Simulation summary

- O2Si [#180]: Vashishta (force field) V/N 13.3 Å3/atom; vs measured: volume 13.23 Å³/atom (diffraction)
- Li2Se2V [#115]: SevenNet-l3i5 (machine-learned potential) V/N 21.1 Å3/atom
- alpha-PbO2-type O2Sn [#60], uniaxial strain ∥ [100]: -2.25%: PBEsol V/N 11.9 Å3/atom; vs measured: unstrained O2Sn (P42/mnm): volume 11.97 Å³/atom (diffraction)
- Ge2SbScTe5 [#156]: rev-vdW-DF2 V/N 29.1 Å3/atom
- La2BiAlO6 [Fm-3m]: MACE-MPA-0 (machine-learned potential) V/N 13.9 Å3/atom
- ordered Ta0.5Nb0.5WSe4 [#25], under biaxial strain of -3.6% in the (010) plane: PBE+D3(BJ) V/N 19.3 Å3/atom
- Fe3MnNi4 [#139], uniaxial strain ∥ [001]: +0.5%: MEAM (force field) V/N 11.6 Å3/atom
- PbS4Si [#82], at p = 6 GPa: rev-vdW-DF2 V/N 21.7 Å3/atom